| compound | symmetry | system | theory | result | measured |
|---|---|---|---|---|---|
| tetragonal CsLaHf$_2$O$_6$ | No. 123 | - | MACE-MPA-0 (machine-learned potential) | VRH shear modulus G 89.64 GPa; Hill Young's modulus E$_H$ 228.6 GPa; single-crystal elastic constant C11 287.3 GPa; single-crystal elastic constant C12 102.5 GPa; single-crystal elastic constant C13 103.1 GPa; single-crystal elastic constant C33 333.7 GPa | - |
| tetragonal ordered ZnS$_{0.5}$Se$_{0.5}$ | No. 115 | under biaxial strain of +0.8% in the (110) plane | Stillinger-Weber (force field) | strain energy E$_s$ 1.042 meV/atom; average in-plane stress (tensile positive) 0.966 GPa | - |
| orthorhombic NbTiO$_4$ | No. 31 | - | DFT-PBEsol | E$_{form}$ -2.88 eV/atom | - |
| ZrTa4C5 | C2/m | - | PET-OMat-S (machine-learned potential) | VRH shear modulus G 185.1 GPa; Hill Young's modulus E$_H$ 458.3 GPa; ν$_{VRH}$ 0.238; v$_L$ (polycrystal) 6.537 km/s; polycrystalline transverse sound velocity 3.833 km/s; Debye temperature derived from elastic moduli 560.0 K | ZrTa4C5 (Fm-3m): shear modulus 178 GPa (298 K, about 91% dense), Young's modulus 406.4 GPa (298 K, about 91% dense), Poisson's ratio 0.212 (298 K, about 89% dense) |
| tetragonal Pt$_2$CuIn | No. 123 | - | DFT-PBE | volume 16.0 Å^3/atom | - |
| tetragonal TiRuPtSi$_2$ | No. 119 | same cell size and shape as ZrRuPtSi$_2$ | DFT-PBE | average nearest-neighbor distance 2.492 Å; average distance from the Ti site to its 16 nearest neighbors 3.116 Å | - |
| tungsten diselenide | - | two-dimensional crystal | DFT-PBEsol | CBM depth below vacuum 3.47 eV | - |
| CaCu5-type LaCo$_5$ | No. 191 | - | DFT-PBE | magnetic moment per atom 1.15 μ_B/atom | saturation moment per atom 1.18 μB (CaCu5 type, 4.2 K) |
| trigonal Mo$_2$Re$_2$SSe$_7$ | No. 156 | at 4 GPa | rev-vdW-DF2 | near-Fermi-level density of states (DOS, window half-width ≈ 0.4 eV) 0.525 states/eV per atom | - |
| cubic ordered Sn$_{0.5}$Si$_{0.5}$O$_2$ | No. 216 | - | DFT-PBE | E$_{form}$ -1.98 eV/atom | - |
| trigonal ordered MoSe$_{0.5}$Te$_{1.5}$ | No. 156 | - | PBE0 | calculated band-gap energy 1.70 eV | - |
| B20 nickel monosilicide | No. 198 | under biaxial strain of +2.4% in the (001) plane | DFT-PBEsol | volume 11.3 Å^3/atom | unstrained NiSi (Pnma): volume 12.09 Å³/atom (diffraction) |